DFT results

Q: What does DFT-PBEsol give for ZrCoBi in F-43m (ε_[001] = -0.5%, uniaxial)?
A: The volume is 19 Å³ per atom.

Q: What does DFT-PBEsol give for LiNbO2 in P63/mmc?
A: The volume is 9 Å³ per atom.
In the lab, it shows a volume of 9.66 Å³/atom (diffraction).